GGA-PBE predicts that Ni$_2$Pt$_2$Co$_2$RuMn in P4/mmm has an average volume per atom of 12.9 Å³/atom.

GGA-PBE gives PtSnS$_4$ in P2/m a hole conductivity effective mass (directional harmonic mean) of 0.478 m_0.

GGA-PBEsol predicts that cubic germanium(II) selenide has a crystal density of 5.850 g/cm3, a mean NN distance of 2.781 Å, a unit-cell parameter a of 5.563 Å and an average Se-site bond length (6 nearest neighbors) of 2.781 Å. In experiments on it, a = 5.73 Å (high-temperature cubic B1). In experiments on GeSe (orthorhombic, Pnma), the density is 5.52 g/cm³.

GGA-PBEsol predicts that iron monoarsenide in P6$_3$/mmc (wurtzite starting geometry) (remark: not the ground state) has a crystal density of 6.583 g/cm3, a mean NN distance of 2.312 Å, a unit-cell parameter a of 4.005 Å, a c-axis length of 4.749 Å and a minimum distance from Fe to any other atom of 2.312 Å. Measurements on FeAs (Pnma) find a density of 7.83 g/cm³ (298 K).

PET-OMat-S (machine-learned potential) gives HfTi in Pmm2 (+1% axial strain in the [100] direction) an average volume per atom of 19.9 Å³/atom.

GGA-PBEsol gives WC-type zirconium monosulfide a crystal density of 5.918 g/cm3, a mean NN distance of 2.612 Å, a unit-cell parameter a of 3.413 Å, a c-axis length of 3.428 Å and an average Zr-site bond length (6 nearest neighbors) of 2.612 Å. In experiments on it, a = 3.446, c = 3.445 Å (powder).

PET-OMAD-S (machine-learned potential) gives AlGaInP$_3$ in P3m1 (-0.75% axial strain in the [1$\bar{1}$00] direction) a min. optical phonon freq. at Γ (imag. as negative) of 53.01 cm^-1.

SevenNet-l3i5 (machine-learned potential) gives LuScTa2O8 in P2 an average volume per atom of 12.3 Å³/atom.